According to HISS, the Ag2Se (001) surface in Pnma (13.8 Å film) (remark: doubtful: it includes the strain energy of another functional's geometry) has a surface energy of 0.36 J/m2.
At the PET-OMAD-S (machine-learned potential) level, Ti(Ta)[0] (site 3 of 3) in Ta3TiC3Si in Cm (24-atom cell, from the pure elements) shows a defect formation energy of -0.57 eV.
At the DFT (LDA) level, ordered Y2AgIn0.5Ga0.5 in R-3m (remark: doubtful: it includes the strain energy of another functional's geometry) shows an energy of formation of -0.51 eV/atom.
At the DFT (r2SCAN) level, Zr2Co2Sn in Cmmm shows a density of states within about 0.2 eV of the Fermi level of 0.749 states/eV per atom.
According to DFT (r2SCAN), Co(Cu) in CuO in P4_2/mmc (1 in 16) has a lattice constant a of 2.880 Å, a lattice constant c of 5.160 Å, a mean distance from the doped site to its 4 nearest neighbours of 1.846 Å and a change in volume per atom of -0.325 %.
According to DFT (r2SCAN), ZrAgAl in Cmcm has a calculated band gap of 0.00 eV.
According to DFT (r2SCAN), YTaGe in I4/mmm has a lattice constant a of 4.012 Å and a lattice constant c of 15.73 Å.
According to optB88-vdW, a neutral Rh-on-Ge antisite in RhAl6Ge2 in P31m (54-atom cell) has a density of states within about 0.4 eV of the Fermi level of 0.266 states/eV per atom.
According to DFT (r2SCAN), Ni(Al) in cubic AlP (1 in 27) has a calculated widest gap near the Fermi level of 0.904 eV and a calculated gap between filled and empty levels of 0.213 eV. Experimentally, undoped AlP (F-43m) has a band gap of 2.5 eV (4 K, excitonic edge of the indirect gap).
According to N12, Cd substituting for Sn in Ni2SnAs in Pmmn (1 in 8) has a substitution energy of 0.70 eV.
According to DFT-PBEsol, Mo(Fe) (site 4 of 5) in Fe7Pt3Ni2 in P2/m (1 in 14) has a lattice constant a of 5.147 Å, a lattice constant b of 3.717 Å, a lattice constant c of 8.150 Å, a mean distance from the doped site to its 12 nearest neighbours of 2.610 Å and a change in volume per atom of 0.884 %.
According to DFT-PBEsol, V(S)[0] in a sheet of ordered In0.25Ga0.75Se0.75S0.25 (48-atom cell, from the pure elements) has a defect formation energy of 3.08 eV.
At the vdW-DF2 level, the ZrIrSi (100) surface in Pnma (13.0 Å film) shows a density of states within about 0.2 eV of the Fermi level of 0.673 states/eV per atom.
At the hybrid DFT (HSE06) level, the Ti2SnN (11-20) surface in P6_3/mmc (6.3 Å film) shows a calculated band gap of 0.00 eV.
According to r2SCAN+D3(BJ)-ATM, F(O) (site 1 of 2) in Ba3MoO6 in R-3 (1 in 24) has a net spin moment of the cell of 1 μB and a largest spin moment on one atom of 0.461 μB.
At the DFT (r2SCAN) level, TiGa6AlAs8 in P1 (close pair) shows a net spin moment of the cell of 2 μB and a largest spin moment on one atom of 0.867 μB.
According to DFT (LDA), H(i)[0] in AgBiW2O8 in I-4 (24-atom cell) has a net spin moment of the cell of 0.999 μB and a largest spin moment on one atom of 0.667 μB.
At the DFT-PBEsol level, a (10-10) film of Mg2Co3Ga (about 8 Å thick (on the ordered crystal's own axes)) shows a lattice constant a of 4.869 Å, a lattice constant b of 7.843 Å, a mean distance to the nearest neighbour of 2.448 Å and a height between the outermost atoms of 7.086 Å.
According to MACE-MPA-0 (machine-learned potential), ordered Mg0.25Zn0.25Hg0.5S0.25Te0.75 in Pm has a highest zone-centre vibration of the computed cell of 285.5 cm⁻¹ and an energy of mixing from MgZn3STe3 and MgHg3STe3 in the Pm structure of 6.887 meV/atom.
According to vdW-DF2, Zn substituting for Si (site 1 of 2) in FeSi2 in Cmce (1 in 16) (remark: doubtful: the moment doesn't fit the electron count, so bands are partly filled on this k-mesh) has a net spin moment of the cell of 1.019 μB and a largest spin moment on one atom of 0.581 μB.
According to r2SCAN+SOC, the ordered LaP0.8Sb0.2 (100) surface in C2/m (18.6 Å film) has a density of states within about 0.2 eV of the Fermi level of 0.145 states/eV per atom.
At the hybrid DFT (HSE06) level, Ge(As) in ordered Ba0.5Ca0.5As in P-6m2 (1 in 16) (remark: doubtful: it includes the strain energy of another functional's geometry) shows a substitution energy of 1.87 eV.
At the DFT (r2SCAN) level, Al(Be) in BeSnPAs in Cc (1 in 8) shows a substitution energy of 0.47 eV.
According to hybrid DFT (HSE06), Sb(Pd)[0] in Pd2Sn4Sb in R-3m (28-atom cell) has a density of states within about 0.4 eV of the Fermi level of 0.359 states/eV per atom.